RbCuZrS3 (space group Cmcm) by HSE06+D3 => lattice parameter a 3.702 Å, length of lattice vector b 14.238 Å, c 9.679 Å [experiment: a = 3.76 Å (single crystal, 293 K, single-crystal X-ray diffraction, on the paper's own axes)]
Eu2ZnGe2OS6 (space group P-421m) by HSE06 hybrid DFT => net magnetization 1.17 Bohr magnetons per atom
RbCoF3 (space group Pm-3m) by PBE0 => lattice parameter a 4.142 Å [experiment: a = 4.138 Å (cubic perovskite, 298 K)]
kotoite-type nickel orthoborate by BLYP (remark: in its own antiferromagnetic order) => net magnetization 0.00 Bohr magnetons per atom
Lu5Sn3 (space group P63/mcm, No. 193) by optB86b-vdW => lattice parameter a 8.682 Å, c 6.311 Å
Zn2MoO4(TeO3) (space group P21) by HSE06 hybrid DFT => calculated minimum direct band gap 4.86 eV
potassium metaborate (space group R-3c, No. 167) by RPBE => lattice parameter a 13.087 Å, c 7.936 Å [experiment: a = 12.77, c = 7.35 Å]
marcasite-type OsAs2, structure relaxed at the r²SCAN level by an optimally tuned hybrid with spin-orbit coupling => calculated VBM–CBM gap 0.90 eV [experiment: band gap 0.9 eV (C18)]
B2 MgAg (space group Pm-3m, No. 221) by B3LYP => E_f -0.28 eV/atom [experiment: formation enthalpy -37.6 kJ/mol, or -0.195 eV/atom (B2)]
strontium copper oxychloride (space group I4/mmm, No. 139) by r2SCAN+D4 => spin moment per Cu atom 0.50 Bohr magnetons [experiment: ordered moment 0.34 μB (K2NiF4 type, single crystal, for Cu, 10 K, neutron diffraction)]
Hg7InS6Cl5 (space group P-1, No. 2) by optB88-vdW => V/N 26.1 Å³ per atom [experiment: volume 25.02 Å³/atom (293 K, diffraction)]
L12 FeNi3 (space group Pm-3m, No. 221) by rev-vdW-DF2 => elastic stiffness constant C33 292 GPa, elastic stiffness constant C44 134 GPa, elastic stiffness constant C66 134 GPa [experiment: C44 124 GPa (298 K)]
tetradymite-type Sb2Te2Se (space group R-3m) by MS2 => E_f -0.17 eV/atom
TmAu3 (space group Pmmn) by BEEF-vdW => lattice parameter a 5.053 Å, length of lattice vector b 6.199 Å, c 5.175 Å [experiment: a = 5.068, b = 6.03, c = 4.93 Å (diffraction, on the paper's own axes)]
BaAg2SnS4 (space group I222, No. 23) by r2SCAN meta-GGA => V/N 25.4 Å³ per atom [experiment: volume 24.78 Å³/atom (diffraction)]
Cs2MgSn3Se8 (space group P212121), on the r2SCAN+rVV10 structure by B3LYP (remark: it relaxed far from the starting structure) => calculated minimum direct band gap 2.45 eV [experiment: band gap 1.92 eV (orthorhombic)]
boron carbide (space group Cm, No. 8) by vdW-DF3-opt2 => lattice parameter a 8.754 Å, length of lattice vector b 5.593 Å, c 5.040 Å, interaxial angle β 118.77 degrees
RbSc(SeO3)2 (space group P63mc, No. 186) by BLYP => lattice parameter a 5.725 Å, c 13.144 Å [experiment: a = 5.593, c = 12.233 Å (298 K, diffraction)]
Cs2CdGe3S8 (space group P212121, No. 19), r2SCAN+rVV10 optimized structure by HSE06 hybrid DFT => calculated VBM–CBM gap 3.44 eV [experiment: band gap 3.38 eV (orthorhombic)]
potassium sulfide (space group Fm-3m, No. 225) by AM05 => calculated minimum direct band gap 2.68 eV
LiF (space group Fm-3m) by rev-vdW-DF2 => elastic stiffness constant C33 123 GPa, elastic stiffness constant C44 62.3 GPa, elastic stiffness constant C66 62.3 GPa [experiment: C44 63.5 GPa (293 K)]
B1 lithium chloride by RPBE => ion-clamped dielectric constant 2.81 [experiment: electronic permittivity 2.7 (table mostly at 300 K)]
B2 ScCu by rev-vdW-DF2 => E_f -0.31 eV/atom
LaAu (space group Pnma, No. 62) by vdW-DF-cx => V/N 26.6 Å³ per atom
rock-salt EuTe (space group Fm-3m) by optB88-vdW => E_f -1.76 eV/atom [experiment: formation enthalpy -389.9 kJ/mol (rock-salt, 298 K)]
alpha-bismuth niobate by DFT (PBEsol) => ion-clamped dielectric constant 6.24
cesium hydroxide (space group Cmc21, No. 36) by AM05 => calculated minimum direct band gap 3.84 eV
K3Nb2AsSe11 (space group Cc) by HSE06 hybrid DFT => V/N 29.1 Å³ per atom [experiment: volume 27.76 Å³/atom (diffraction)]
DyVO4 (space group I41/amd) by LAK => elastic stiffness constant C33 313 GPa, elastic stiffness constant C44 47.8 GPa, elastic stiffness constant C66 19.6 GPa [experiment: C66 15 GPa (tetragonal I4_1/amd, 298 K, Brillouin scattering)]
LiZnN (space group F-43m) by HSE06 hybrid DFT => calculated minimum direct band gap 1.89 eV [experiment: band gap 1.91 eV (at an unstated temperature)]
Ba2YInSe5 (space group Cmc21, No. 36) by rev-vdW-DF2 => V/N 29.7 Å³ per atom [experiment: volume 29.37 Å³/atom (153 K, diffraction)]
lithium trivanadate (space group P21/m, No. 11) by r2SCAN meta-GGA => cohesive energy per atom 5.70 eV/atom